First-principles data

According to PET-OMat-S (machine-learned potential), SrZrRh₂ in P4/mmm has a stiffness matrix element C44 of 28.69 GPa, a Poisson's ratio ν_H in the Hill approximation of 0.324, a polycrystalline longitudinal sound velocity of 4.303 km s⁻¹, a shear sound speed (polycrystalline) of 2.197 km s⁻¹ and a Θ_D (elastic) of 267.1 K.
At the DFT-r2SCAN level, Au₄Sn₃GeAs₄ in P1 shows a formation enthalpy of -0.10 eV per atom.
According to GAM, LaPt₂Ge₂ in I4/mmm has a density of electronic states g(E) within roughly 0.2 eV on either side of the Fermi level of 0.715 states/eV per atom.
According to DFT-PBEsol, ZrZn₃ in P6₃/mmc has an average volume per atom of 15.7 Å³/atom.
According to DFT-HSE06, RbMg₄P₂Bi in R3̄m has a calculated lowest direct bandgap of 1.499 eV and an orientationally averaged effective hole mass (harmonic average) of 0.225 m0.
At the DFT (LDA) level, Cd₅S₂Se₂Te in I4̄m2 (remark: doubtful: it includes the strain energy of another functional's geometry) shows a formation enthalpy of -0.53 eV per atom.
According to DFT-r2SCAN, TiWC in Pmn2₁ has a formation enthalpy of -0.56 eV per atom.
According to optB86b-vdW, Ni₄NbWAl₆ in C2/m (fixed Ti₄NbWAl₆ cell) (remark: doubtful: the average over energy may be far from the value at the Fermi level itself, and can even change the other way) has a density of electronic states g(E) within roughly 0.4 eV on either side of the Fermi level of 0.681 states/eV per atom.
At the vdW-DF3-opt1 level, Sn₄TiS₄Se₆ in P3m1 (+1.5% equibiaxial strain in (0001)) shows a ΔE vs. the undeformed cell of 3.984 meV atom⁻¹ and a direction-averaged in-plane stress σ_ip (positive for tension) of 1.815 GPa.
At the DFT-PBEsol level, W₂NbMo in P1̄ shows an average volume per atom of 16.0 Å³/atom.
At the WC level, In2Al3P4Sb in Cm shows a calculated band gap of 1.03 eV.
According to PET-MAD-S 1.6 (machine-learned potential), Mg₃HgS₃Te in Pmm2 has a G_VRH of 18.93 GPa, an aggregate Young's modulus Y (VRH) of 50.64 GPa, a Poisson's ratio ν_H in the Hill approximation of 0.338, a polycrystalline longitudinal sound velocity of 4.393 km s⁻¹, a shear sound speed (polycrystalline) of 2.174 km s⁻¹ and a Θ_D (elastic) of 245.9 K.
Experiment gives unstrained SiO2 (P42/mnm) an optical gap of 8.75 eV (single crystal, 290 K, optical absorption threshold). At the DFT-HSE06 level, beta-cristobalite SiO₂ in I4̄2d (-0.8% equibiaxial strain in (001)) shows a calculated lowest direct bandgap of 7.637 eV, a ΔE vs. the undeformed cell of 0.353 meV atom⁻¹ and a direction-averaged in-plane stress σ_ip (positive for tension) of -0.372 GPa.
At the DFT (LDA) level, RuRhAl₂ in Fm3̄m (fixed RuNiAl₂ cell) shows a density of electronic states g(E) within roughly 0.2 eV on either side of the Fermi level of 0.268 states/eV per atom and a mean Fermi speed of 8.539 10⁵ m/s.
According to DFT-r2SCAN, Mg₂BC₂ in I4/mmm (remark: without LO-TO splitting) has a highest phonon wavenumber at q = 0 (without LO–TO splitting) of 1488 cm^-1.
According to DFT (LDA), K₂AgRhF₆ in Fm3̄m has a birefringence Δn (n_e − n_o) of 0.000.
At the DFT-PBEsol level, Pb₃S₂Br₂ in C2/m (remark: doubtful) shows a total (electronic + ionic) dielectric constant of 35.7.
According to r2SCAN+SOC, HfV₃P₂ in I4mm (-1.5% equibiaxial strain in (110)) has a density of electronic states g(E) within roughly 0.2 eV on either side of the Fermi level of 0.694 states/eV per atom, a ΔE vs. the undeformed cell of 9.519 meV atom⁻¹ and a direction-averaged in-plane stress σ_ip (positive for tension) of -7.540 GPa.
According to DFT-r2SCAN, Y3AsBi2 in P-3m1 has a formation enthalpy of -1.35 eV per atom.
At the PET-OMAD-S+D3(BJ) (machine-learned potential) level, Cs₃RbBr₄ in Cmmm (uniaxial [001] strain of +1%) shows an average volume per atom of 42.3 Å³/atom.
According to DFT-r2SCAN, Cs₂KRbCa₄Sb₄ in I4mm (uniaxial [100] strain of -1%) has a lattice constant c of 17.31 Å, a volumetric mass density of 3.432 g/cm³, a mean nearest-neighbour distance of 3.386 Å, a minimum first-shell coordination distance d_min of Ca of 3.159 Å, a longest center-to-vertex distance in the Ca coordination polyhedron of 3.178 Å and a mean transverse strain ε_trans of 0.238 %.
According to DFT-r2SCAN, ScHf₃Nb₂ in P6̄2m (fixed ScHf₃Zr₂ cell) has a density of electronic states g(E) within roughly 0.2 eV on either side of the Fermi level of 1.212 states/eV per atom, a directionally averaged bare plasma frequency of 2.373 eV, an in-plane Drude plasma frequency of 2.282 eV, a bare c-axis plasma frequency ω_p,c of 2.544 eV, a ρ_0λ averaged over transport directions of 18.84 10⁻¹⁶ Ω m² and a bulk resistivity × MFP, basal plane of 20.97 10⁻¹⁶ Ω m².
At the DFT-r2SCAN level, In₃Al₃NP₅ in P3m1 (under 4.5 GPa) shows a relative volume change of -4.661 %.
According to DFT-r2SCAN, Cs₂SrMnBr₆ in Fm3̄m has an orientationally averaged effective hole mass (harmonic average) of 0.991 m0 and a largest atomic spin magnetic moment of 4.610 μB.
At the DFT-PBEsol level, SrLaAsS in R3m (+3.6% shear strain between [11-20] and [0001]) shows a lowest optical-branch frequency at the BZ center (negative for an imaginary mode) of 92.97 cm^-1.
According to DFT-PBEsol, LuInAl₂O₆ in P3̄m1 has a formation enthalpy of -2.82 eV per atom.
According to AM05, Ti₂AgAl₃ in Cmmm has a density of electronic states g(E) within roughly 0.2 eV on either side of the Fermi level of 0.504 states/eV per atom.
At the DFT-HSE06 level, Ta₂GaSi in R3m shows a density of electronic states g(E) within roughly 0.2 eV on either side of the Fermi level of 0.465 states/eV per atom and a mean Fermi speed of 4.935 10⁵ m/s.
At the DFT-PBEsol level, Ta₄CN in C2/m shows a bulk resistivity at room temperature of 15.5 uOhm cm.
At the CAM-B3LYP level, HgZn₄SSe₄ in R3m (-1% equibiaxial strain in (101̄0)) shows a calculated band gap of 3.67 eV.
At the DFT-HSE06 level, Sr₂AsI in R3̄m (uniaxial [11̄00] strain of +1.5%) shows a calculated lowest direct bandgap of 2.329 eV, a ΔE vs. the undeformed cell of 1.246 meV atom⁻¹ and a uniaxial stress (+ tensile, − compressive) of 0.736 GPa.
According to DFT-PBEsol, Ti₂Ni₃ in C2/m has a bulk modulus K of 182 GPa.